DFT results

PET-OMAD-S+D3(BJ) (machine-learned potential) run on tetragonal Ba4PTe2Br in I4/mmm finished: atomic volume = 38 A^3/atom
SG4 run on tetragonal Pd2NiSiGe2 in P-4m2 finished: atomic volume = 14 A^3/atom
PET-OMAD-S (machine-learned potential) run on orthorhombic OsTl2 in Fddd (remark: doubtful) finished: atomic volume = 23 A^3/atom
MACE-MPA-0 (machine-learned potential) run on tetragonal Y2AsBi in P4/mmm finished: atomic volume = 28 A^3/atom
r2SCAN run on trigonal MoTiGaC in P-3m1 finished: atomic volume = 13 A^3/atom
SevenNet-l3i5 (machine-learned potential) run on AgAuGa2Se4 in I-4, +1.5% uniaxial strain along [100] finished: atomic volume = 26 A^3/atom
PET-OMAD-S (machine-learned potential) run on Sc2In2AlN5 in R3m finished: atomic volume = 11 A^3/atom
HSE06 run on tetragonal SrLi2O2 in I41/amd finished: atomic volume = 14 A^3/atom
MACE-MPA-0 (machine-learned potential) run on CsScCdCl6 in P312 finished: atomic volume = 35 A^3/atom
vdW-DF2 run on AgCuBr6 in P312 finished: atomic volume = 29 A^3/atom
r2SCAN-L run on tetragonal Ba2P2O5 in P4/mmm finished: atomic volume = 14 A^3/atom
r2SCAN+rVV10 run on NbNi3 in Pmmn, -2% uniaxial strain along [100] finished: atomic volume = 12 A^3/atom [experiment: unstrained NbNi3 (Pmmn): volume = 12.44 Å³/atom (diffraction)]